Computed values

We ran PBEsol on Ni3In2Bi2 in C2/m (-1.2% biaxial strain in the (010) plane) and found that its electronic DOS in a window of about ±0.2 eV centered on the Fermi energy is 0.501 states/eV per atom, its elastic strain energy is 1.805 meV atom⁻¹ and its average in-plane stress (tensile positive) is -1.204 GPa. When nickel selenide in F4̄3m is calculated with LDA, the electronic DOS in a window of about ±0.2 eV centered on the Fermi energy is 1.015 states/eV per atom. We ran PBE on AgCuSn in I4mm and found that its electronic DOS in a window of about ±0.2 eV centered on the Fermi energy is 0.294 states/eV per atom and its ⟨v_F⟩ is 10.40 10⁵ m/s. When WMoGe2Si2 in Cm (-1.2% biaxial strain in the (010) plane) is calculated with optB88-vdW, the electronic DOS in a window of about ±0.2 eV centered on the Fermi energy is 0.126 states/eV per atom. When ZrAl3-type Pd₃Tl is calculated with LDA (remark: doubtful), the electronic DOS in a window of about ±0.2 eV centered on the Fermi energy is 0.326 states/eV per atom. When Pb₂ZrNbO₆ in P4/mmm is calculated with LAK, the electronic DOS in a window of about ±0.2 eV centered on the Fermi energy is 0.337 states/eV per atom. When Co₄Al₃Fe in P4/mmm ((100)-plane biaxial strain: +3%, cell clamped out of plane) is calculated with rev-vdW-DF2, the electronic DOS in a window of about ±0.2 eV centered on the Fermi energy is 0.398 states/eV per atom, the spin polarization P close to the Fermi level is 43.19 % and the largest atomic spin magnetic moment is 2.816 Bohr magnetons. When Mn₃Co in P4/mmm (+2% (001) biaxial strain) is calculated with PBE (remark: doubtful), the electronic DOS in a window of about ±0.2 eV centered on the Fermi energy is 0.925 states/eV per atom, the ⟨v_F⟩ is 2.178 10⁵ m/s, the spin polarization P close to the Fermi level is 62.42 %, the largest atomic spin magnetic moment is 2.858 Bohr magnetons, the elastic strain energy is 7.138 meV atom⁻¹ and the average in-plane stress (tensile positive) is 5.021 GPa. When EuMg₂Sb₂ in P3̄m1 (at 6 GPa) is calculated with PBE (remark: doubtful), the electronic DOS in a window of about ±0.2 eV centered on the Fermi energy is 0.369 states/eV per atom and the spin polarization P close to the Fermi level is 89.04 %. We ran PBE on PtTe in R3̄m and found that its electronic DOS in a window of about ±0.2 eV centered on the Fermi energy is 0.459 states/eV per atom and its ⟨v_F⟩ is 8.232 10⁵ m/s. We ran r2SCAN on TaNb2C3 in P-3m1 (+3.6% uniaxial strain along [0001]) and found that its electronic DOS in a window of about ±0.2 eV centered on the Fermi energy is 0.331 states/eV per atom. When Pt2GeSi in P21/m (on the lattice of Ni2GeSi) is calculated with r2SCAN, the electronic DOS in a window of about ±0.2 eV centered on the Fermi energy is 0.191 states/eV per atom. We ran r2SCAN on ZrN in P63/mmc and found that its electronic DOS in a window of about ±0.2 eV centered on the Fermi energy is 0.263 states/eV per atom. When InCuH2O2 in P-4m2 (at 4 GPa) is calculated with PBE (remark: doubtful), the electronic DOS in a window of about ±0.2 eV centered on the Fermi energy is 0.099 states/eV per atom. We ran LDA on InGaNAs in Pmm2 (-2% (100) biaxial strain) and found that its electronic DOS in a window of about ±0.2 eV centered on the Fermi energy is 0.189 states/eV per atom and its ⟨v_F⟩ is 3.921 10⁵ m/s. We ran PBEsol on fluorite-type platinum dialuminide and found that its electronic DOS in a window of about ±0.2 eV centered on the Fermi energy is 0.390 states/eV per atom, its ⟨v_F⟩ is 9.981 10⁵ m/s, its isotropic shear modulus μ (Hill approximation) is 41.98 GPa, its VRH Young's modulus is 114.5 GPa, its elastic stiffness coefficient c11 is 186.9 GPa and its elastic stiffness coefficient c12 is 116.1 GPa. When Ba₂MnFeO₆ in P4/mmm is calculated with AM05+U, the electronic DOS in a window of about ±0.2 eV centered on the Fermi energy is 0.356 states/eV per atom, the spin polarization P close to the Fermi level is 28.83 % and the largest atomic spin magnetic moment is 3.743 Bohr magnetons. When Ti₄Al₂CN in P3̄m1 (under uniaxial strain of -1.5% in the [11̄00] direction) is calculated with WC, the electronic DOS in a window of about ±0.2 eV centered on the Fermi energy is 0.446 states/eV per atom. We ran PBE on VWO4 in Cmmm (remark: not the ground state) and found that its electronic DOS in a window of about ±0.2 eV centered on the Fermi energy is 0.409 states/eV per atom, its spin polarization P close to the Fermi level is 45.94 % and its largest atomic spin magnetic moment is 1.840 Bohr magnetons. When 1T-titanium diselenide in P3̄m1 (-1.2% (0001) biaxial strain) is calculated with r²SCAN+rVV10, the electronic DOS in a window of about ±0.2 eV centered on the Fermi energy is 0.215 states/eV per atom, the ⟨v_F⟩ is 3.807 10⁵ m/s, the elastic strain energy is 3.351 meV atom⁻¹ and the average in-plane stress (tensile positive) is -1.871 GPa. When ordered W₀.₈₇₅Mo₀.₁₂₅ in C2/m ((001)-plane biaxial strain: +2.4%, cell clamped out of plane) is calculated with r2SCAN, the electronic DOS in a window of about ±0.2 eV centered on the Fermi energy is 0.438 states/eV per atom and the average in-plane stress (tensile positive) is 15.41 GPa. We ran PBE on ordered Zr₀.₅Ti₀.₅N in R3̄m and found that its electronic DOS in a window of about ±0.2 eV centered on the Fermi energy is 0.403 states/eV per atom and its ⟨v_F⟩ is 6.617 10⁵ m/s. When ordered PtNiGe₀.₅Si₁.₅ in Pm is calculated with PBE, the electronic DOS in a window of about ±0.2 eV centered on the Fermi energy is 0.341 states/eV per atom. When Sn3Sb2 in Pn-3m (-1% biaxial strain in the (001) plane) is calculated with WC (remark: doubtful: the k-mesh, or the interpolation on it, may be too coarse), the electronic DOS in a window of about ±0.2 eV centered on the Fermi energy is 0.319 states/eV per atom. When LaZn₂Pt₃ in Cmmm is calculated with PBEsol (remark: doubtful: the k-mesh, or the interpolation on it, may be too coarse), the electronic DOS in a window of about ±0.2 eV centered on the Fermi energy is 0.530 states/eV per atom. When HfTiN2 in P4/mmm is calculated with PBEsol, the electronic DOS in a window of about ±0.2 eV centered on the Fermi energy is 0.400 states/eV per atom and the ⟨v_F⟩ is 7.529 10⁵ m/s. When HfTiMo2 in P2/m (at 3 GPa) is calculated with r2SCAN, the electronic DOS in a window of about ±0.2 eV centered on the Fermi energy is 1.020 states/eV per atom. We ran PBE on ScFeGe in P6̄2m (-0.5% (101̄0) biaxial strain) and found that its electronic DOS in a window of about ±0.2 eV centered on the Fermi energy is 1.006 states/eV per atom, its spin polarization P close to the Fermi level is -47.51 %, its largest atomic spin magnetic moment is 2.006 Bohr magnetons, its elastic strain energy is 0.272 meV atom⁻¹ and its average in-plane stress (tensile positive) is -0.601 GPa. Experiment gives unstrained ScFeGe (hexagonal Fe2P-type, P-62m) an ordered moment of 0.53 μB (single crystal, for Fe, 4 K, single-crystal neutron diffraction). When TaVCSi in R3m is calculated with PBEsol, the electronic DOS in a window of about ±0.2 eV centered on the Fermi energy is 0.896 states/eV per atom and the ⟨v_F⟩ is 3.494 10⁵ m/s. When Co4Ni3Cu in Pmmm (+3% uniaxial strain along [010]) is calculated with r²SCAN+rVV10, the electronic DOS in a window of about ±0.2 eV centered on the Fermi energy is 0.651 states/eV per atom, the spin polarization P close to the Fermi level is -58.60 % and the largest atomic spin magnetic moment is 1.966 Bohr magnetons. When Au₃In₄Sn₂ in P3̄m1 (ordering with P3̄m1 symmetry, 67% of pairs unlike) is calculated with PBE, the electronic DOS in a window of about ±0.2 eV centered on the Fermi energy is 0.356 states/eV per atom. We ran AM05 on TaZrTi2N4 in C2/m and found that its electronic DOS in a window of about ±0.2 eV centered on the Fermi energy is 0.411 states/eV per atom.